{"formula": "GdNbO4 (gadolinium niobium oxide)", "sg": "C2/c", "xc": "r2SCAN0", "theoretical largest Eg near the Fermi energy [eV]": 6.106, "theoretical energy separation between the highest filled and lowest empty states [eV]": 6.106, "largest local magnetic moment (spin contribution) [μB]": 6.807, "expt.": "band gap = 4.93 eV (monoclinic fergusonite, powder, UV-vis diffuse reflectance)"}